Simulation summary

r²SCAN+SOC predicts that tetragonal MoRh6Sn in P4/mmm (with the lattice vectors of MoRh6Ga) has a near-Fermi-level density of states (DOS, window half-width ≈ 0.2 eV) of 0.598 states/eV per atom.
DFT-r2SCAN predicts that SrMg2SbBi in P3m1 (remark: without LO-TO splitting) has a top zone-centre optical mode of 240 cm-1.
DFT-r2SCAN gives CaCuTeF in P4/nmm (-0.75% biaxial strain in the (001) plane) a strain energy of 0.663 meV per atom and an average in-plane stress (σ_xx + σ_yy)/2 (tensile > 0) of -0.768 GPa.
HSE03 predicts that rhombohedral Rh2Cu3 in R-3m (biaxial ε_∥ = +1.5%, (0001) plane) has an average volume per atom of 13 Å^3/atom.
DFT-HSE06 predicts that Lu3Ni2O6 in I4/mmm (on the lattice of La3Ni2O6) has a computed electronic band gap of 0.0 eV.
DFT-PBEsol gives monoclinic NaLiZrSe3 in C2/m (biaxial ε_∥ = -1.6%, (001) plane) an average volume per atom of 21 Å^3/atom.
DFT-HSE06 predicts that L12 Ag3Mg has an average volume per atom of 18 Å^3/atom. Experimentally, it has a volume of 17.34 Å³/atom (diffraction).
sX-LDA predicts that rhombohedral SrPdCu2 in R-3m has a mean Fermi speed of 7.635 10⁵ m/s.